DFT results

Within r²SCAN, substitutional N on the B site in LaB12 (lanthanum boride) in Fm-3m (2.08% N doping) is found to have a lattice constant a of 7.604 Å, a mean distance from the doped site to its 5 nearest neighbours of 1.759 Å and a change in volume per atom of -0.908 %. Within rev-vdW-DF2, Hg substituting for Ga in CrGaS2Br2 in Pmm2 (16.7% Hg) is found to have a lattice constant a of 3.583 Å, a lattice constant b of 4.781 Å, a lattice constant c of 8.075 Å, a mean distance from the doped site to its 6 nearest neighbours of 2.715 Å and a change in volume per atom of 1.505 %. Within PET-OMAD-S (machine-learned potential), the (010) surface of ZrSn2 intermetallic in Fddd (4.8 Å thin film) is found to have a surface energy of 1.31 J/m2. Substitutional Sn on the Mg site in Mg4Ag3Au intermetallic in Im-3m (1 in every 16 substituted) was studied in r²SCAN, where its density of states within about 0.4 eV of the Fermi level equals 0.277 states/eV per atom. As substituting for Se (next to 3 In) in InGaSeTe in P3m1 (1 in 8) was studied in LDA (remark: doubtful: the moment doesn't fit the electron count, so bands are partly filled on this k-mesh), where its net spin moment of the cell equals 0.584 μB and its largest spin moment on one atom equals 0.074 μB. Within PBE, AuCuSn2 intermetallic in P-3m1 is found to have a volume of 21.5 Å³/atom. the tetragonal WSi2(110) surface in I4/mmm (9.1 Å thin film) was studied in PBE, where its surface energy equals 2.24 J/m2. Substitutional Al on the Si site (next to 1 Co, 6 Ni and 6 Si) in CoNi3Si4 (cobalt nickel silicide) in R3 (12.5% Al doping) was studied in LDA (remark: doubtful: the average over energy may be far from the value at the Fermi level itself, and can even change the other way), where its density of states within about 0.4 eV of the Fermi level equals 0.339 states/eV per atom. Within PBEsol, PdNiCoRuSi8 in R3m (remark: doubtful: it includes the strain energy of another functional's geometry) is found to have an energy of mixing from RuCoNi2Si8 and RuCoPd2Si8 in the R-3m structure of 3.714 meV/atom. Within r²SCAN, AlIn5N2As3Sb in P1 is found to have a density of 5.784 g/cm³, a mean distance to the nearest neighbour of 2.293 Å, a lattice constant a of 6.595 Å, a lattice constant b of 6.997 Å, a lattice constant c of 7.006 Å and a mean distance from N to its 4 nearest neighbours of 2.215 Å. AlGa5N3As3 in Pm was studied in HSE03, where its calculated band gap equals 0.00 eV. Pt3TeSe5 in P3m1 was studied in PBE+D3(BJ) (remark: doubtful: the average over energy may be far from the value at the Fermi level itself, and can even change the other way), where its density of states within about 0.4 eV of the Fermi level equals 0.291 states/eV per atom. Within PBE, the (11-20) surface of Cd2SeTe in R3m (4.5 Å film) (remark: doubtful: it includes the strain energy of another functional's geometry) is found to have a surface energy of 0.16 J/m2. The (11-20) surface of Al2O3 (aluminum oxide) in R-3 (4.8 Å thin film) was studied in HSE06@PBE, where its ionization energy equals 8.38 eV. Within PBE, ZnMg3Si4N8 in P1 is found to have a density of 3.496 g/cm³, a mean distance to the nearest neighbour of 1.834 Å, a lattice constant a of 5.041 Å, a lattice constant b of 5.301 Å, a lattice constant c of 6.446 Å and a mean distance from Zn to its 4 nearest neighbours of 2.082 Å. Within PBE0, marcasite-type OsP2 in Pnnm is found to have a calculated widest gap near the Fermi level of 2.170 eV and a calculated gap between filled and empty levels of 2.170 eV. Experiment gives it a band gap of 1.2 eV (C18). The (001) surface of α-MnS in Fm-3m (20.4 Å film) was studied in revPBE (remark: not the ground state), where its density of states within about 0.2 eV of the Fermi level equals 0.446 states/eV per atom, its spin polarisation near the Fermi level equals 0.41 % and its largest spin moment on one atom equals 4.209 μB. A freestanding sheet of 3R-NbS2 (1-layer-thick film) was studied in LDA (remark: doubtful: it includes the strain energy of another functional's geometry), where its energy of formation equals -1.18 eV/atom. Within PET-OMAD-S (machine-learned potential), the alpha′-InAg3(111) surface (4.9 Å thin film) is found to have a surface energy of 0.78 J/m2. the Si5C(100) surface in I-4m2 (H-capped slab of thickness 5.4 Å) was studied in PBEsol, where its distance between the film's outermost nuclei other than H equals 3.853 Å and its shortest distance between two atoms other than H equals 1.897 Å. the wurtzite BeO(11-20) surface (8.1 Å thin film) was studied in Tersoff (force field), where its surface energy equals 0.87 J/m2. Within SevenNet-0 (machine-learned potential), Hg4TiGeSe8 in C2 is found to have a bulk modulus of 19 GPa. Within PBE, the (11-20) surface of NbMoN2 in P-6m2 (5.8 Å film) is found to have a density of states within about 0.2 eV of the Fermi level of 0.552 states/eV per atom. WMoSi4 (tungsten molybdenum silicide) in P21/m was studied in PBE (remark: doubtful: it includes the strain energy of another functional's geometry), where its energy of formation equals -0.40 eV/atom. Within HSE06@PBE, substitutional Lu on the La site (site 1 of 2) in La2TaNbO8 (lanthanum tantalum niobium oxide) in P2 (1 in every 4 substituted) is found to have a calculated widest gap near the Fermi level of 5.544 eV and a calculated gap between filled and empty levels of 5.544 eV. Substitutional Bi on the S site (site 1 of 3) in SnTi2S6 (tin titanium sulfide) in P-3m1 (4.17% Bi doping) was studied in PBE0 (remark: doubtful: the step to a band edge, which was taken from another method's bands, may not hold here), where its calculated gap between filled and empty levels equals 0.000 eV. Within PBE, the hcp Cu(10-10) surface (8.7 Å thin film) (remark: doubtful: it includes the strain energy of another functional's geometry) is found to have a surface energy of 1.74 J/m2. Experimentally, Cu (Fm-3m) has a mean surface energy of 1.73 J/m² (at high temperature, in vacuum or inert gas, zero creep). YTaO4 (yttrium tantalum oxide) in P21 was studied in HSE06@PBE, where its calculated smallest direct gap equals 5.272 eV. As measured, YTaO4 (C2/c) has an optical gap of 5.0 eV (single crystal, absorption edge from Tauc plots of polarized transmittance). Ag2As2S3TeSe2 in Cm was studied in PBEsol, where its volume equals 22.9 Å³/atom. Within PBEsol, substitutional P on the C site (next to 4 Si) in GeSi2C2Sn in P3m1 (1 in every 8 substituted) is found to have a substitution energy of -1.10 eV. Within PBEsol, a neutral In-on-Ga antisite (4-fold site) in InGa2AlO6 in Cm (30-atom cell, from the pure elements) (remark: doubtful: it includes the strain energy of another functional's geometry) is found to have a defect formation energy of 1.54 eV. Substitutional vanadium on the Hf site (site 1 of 2) in Hf3ZrO8 (hafnium zirconium oxide) in Pmm2 (1 in every 6 substituted) was studied in LDA (remark: doubtful), where its substitution energy equals 4.54 eV.